Crystal & Space group & Method & Result & experimental value \\
\hline
Cl4 Hg2 In1 Tl1 & P1 & r²SCAN+rVV10 & hole effective mass m$_h$* at 5° from [100] 0.26 m₀; hole effective mass at 24° from the normal to the ab plane 0.92 m₀; effective mass of holes at 16° to the ac-plane normal 3.2 m₀ & - \\
Cs1 Mn1 Na2 O4 & I-42m & r²SCAN+U & in-plane (ab) hole effective mass 3.3 m₀; hole effective mass along c 1.6 m₀ & - \\
Cs1 Sc1 Se1 Te2 Zn1 & Cmcm & r²SCAN+rVV10 & m$_h$* (∥ a) 0.16 m₀; hole effective mass along c 1.8 m₀; hole effective mass along the b axis 3.9 m₀ & - \\
SnSe (tin(II) selenide) & I4mm & r²SCAN+rVV10 & in-plane (ab) hole effective mass 0.14 m₀; hole effective mass along c 0.16 m₀ & SnSe (orthorhombic Pnma layered): hole mass = 0.16 m_e (single crystal, along c, 20 K, ARPES); SnSe (orthorhombic, distorted NaCl, Pnma): hole mass = 0.15 m_e \\
Br8 Ge2 Mn1 Sn1 & P-1 & r²SCAN+U+rVV10 & hole effective mass m$_h$* at 4° from [001] 0.59 m₀; effective mass of holes at 13° to the ac-plane normal 1.0 m₀; hole effective mass m$_h$* at 13° from [100] 2.8 m₀ & - \\
CaCuGeO₄·H₂O & P2₁/c, #14 & DFT (r2SCAN) & hole effective mass m$_h$* at 7° from [100] 22 m₀ & - \\
Ba1 O12 Pb3 Ti4 & Pmm2 & DFT (r2SCAN) & m$_h$* (∥ a) 0.48 m₀; hole effective mass along c 1.0 m₀; hole effective mass along the b axis 6.4 m₀ & - \\
C$_9$H$_{18}$ClN & P2$_1$ & r²SCAN+rVV10 & hole effective mass along the b axis 18 m₀ & - \\